Computed values

compound, symmetry, experiment, functional, calculated energy gap [eV]
1T-HfS2, P-3m1, band gap 1.96 eV (n-type), G0W0 with spin-orbit coupling, 2.31
Al₂RhNi, "Fm3̄m, #225", -, r2SCAN, 0.00
TaSrCs₂O₃F₃, "R3m, #160", -, DD-RSH-CAM with spin-orbit coupling, 8.85
ThSiC₂, "Cmce, #64", -, r2SCAN, 0.40
ZrLu₂CaS₆, "C2/m, #12", -, DD-r2SCANH with spin-orbit coupling, 2.83
wurtzite-derived Zn₂PN₃, -, "band gap 4.2 eV (powder, N K-edge X-ray emission and absorption spectroscopy)", HSE06, 4.17
La₅CaSi₁₂ON₂₁, "Cm, #8", -, HSE06, 4.38
ThCa₂O₃, "P6₃/mmc, #194", -, HSE06, 0.00
Nb₈CuBa₈K₇S₃₂, "P1, #1", -, HSEsol, 3.03
CuScTi4O10, C2/m, -, r2SCAN+U, 1.48
Ga₃Mo₃Si₂As, "C2, #5", -, r2SCAN+rVV10, 0.00
V₃In₂CdAgO₁₂, "C2/c, #15", -, r2SCAN, 2.43